First-principles data

Experiment gives V2O5 (orthorhombic Pmmn) at ambient pressure an optical gap of 2.11 eV (powder, 300 K, UV-vis diffuse reflectance). We ran DFT (r2SCAN) on V$_{2}$O$_{5}$ [I4/mmm, tetragonal] (5 GPa) and found that its theoretical band gap is 0.00 eV.